When anatase TiO2 (I41/amd) is calculated with BEEF-vdW (remark: without LO-TO splitting), the highest phonon wavenumber at q = 0 (without LO–TO splitting) is 591 cm^-1. In experiments on it, the highest zone-centre phonon is 639 cm⁻¹ (anatase, powder, Raman).
We ran B3LYP on calomel (mercurous chloride) (remark: without LO-TO splitting) and found that its highest phonon wavenumber at q = 0 (without LO–TO splitting) is 280 cm^-1. As measured, it has a highest zone-centre phonon of 270 cm⁻¹ (A1g symmetric Hg-Cl stretch, Raman).
When perovskite potassium magnesium fluoride is calculated with PBE+D3 (remark: without LO-TO splitting), the highest phonon wavenumber at q = 0 (without LO–TO splitting) is 451 cm^-1. Measurements on it find a highest zone-centre phonon of 456.7 cm⁻¹ (single crystal, infrared reflectivity at room temperature).
When chalcopyrite cadmium silicon phosphide is calculated with r2SCAN, harmonic (remark: without LO-TO splitting), the highest phonon wavenumber at q = 0 (without LO–TO splitting) is 478 cm^-1.
When skutterudite cobalt triantimonide is calculated with PET-OMat, harmonic, on a structure that the potential relaxed and DFT didn't (remark: without LO-TO splitting), the highest phonon wavenumber at q = 0 (without LO–TO splitting) is 255 cm^-1. In the lab, it shows a highest zone-centre phonon of 275 cm⁻¹ (skutterudite, infrared-active Fu mode, far-infrared reflection).
We ran r2SCAN+U on ilmenite nickel titanate (remark: without LO-TO splitting) and found that its highest phonon wavenumber at q = 0 (without LO–TO splitting) is 706 cm^-1. Experiment gives it a highest zone-centre phonon of 705 cm⁻¹ (powder, Raman spectroscopy).
We ran HSE06+D3 on scheelite calcium tungstate (remark: without LO-TO splitting) and found that its highest phonon wavenumber at q = 0 (without LO–TO splitting) is 957 cm^-1. Experimentally, CaWO4 (I41/a) has a highest zone-centre phonon of 911 cm⁻¹ (room-temperature Raman scattering).
When β-potassium chromate is calculated with PBE+U (remark: without LO-TO splitting), the highest phonon wavenumber at q = 0 (without LO–TO splitting) is 930 cm^-1.